{"compound": "EuGe2-type BaSi2", "system": "at 1 GPa", "method": "hybrid DFT (HSE06)", "volume [Å3/atom]": 25, "experiment": "BaSi2 (P-3m1) at ambient pressure: volume = 25.20 Å³/atom (diffraction)"}
{"compound": "AlTlPAs", "space_group": "R3m", "system": "using the InAlPAs cell parameters", "method": "DFT (r2SCAN)", "⟨dNN⟩ [Å]": 2.458, "average distance from the Tl site to its 4 nearest neighbors [Å]": 2.563}
{"compound": "Mo2AlRh", "space_group": "P4/mmm", "method": "DFT (PBEsol)", "D(E) averaged from about 0.2 eV below to about 0.2 eV above EF [states/eV per atom]": 0.578, "average Fermi velocity [10⁵ m/s]": 3.509, "orientationally averaged unscreened plasma frequency [eV]": 4.887, "ωp (basal plane) [eV]": 5.260, "intraband plasma energy for polarisation parallel to the c axis [eV]": 4.040, "bulk resistivity × MFP, directional mean [10⁻¹⁶ Ω m²]": 10.43}
{"compound": "CdBa2F6", "space_group": "P-3m1", "method": "DFT (PBEsol)", "remark": "without LO-TO splitting", "maximum zone-center phonon frequency (no LO-TO splitting) [cm⁻¹]": 435}
{"compound": "InPt2Mg", "space_group": "I4/mmm", "method": "SevenNet-l3i5 (machine-learned potential)", "volume [Å3/atom]": 17}
{"compound": "Cd4Hg2TeSSe4", "space_group": "Cm", "method": "hybrid DFT (HSE06)", "computed energy band gap [eV]": 0.6}
{"compound": "Cd2SrRb2O4", "space_group": "C2/m", "method": "hybrid DFT (HSE06)", "remark": "doubtful", "hole effective mass mh* harmonically averaged over directions [mₑ]": 2.300}
{"compound": "SnInCu", "space_group": "P4/nmm", "method": "PET-OMat-S (machine-learned potential)", "lowest optical phonon frequency at Γ (imaginary shown as negative) [cm⁻¹]": 53.21}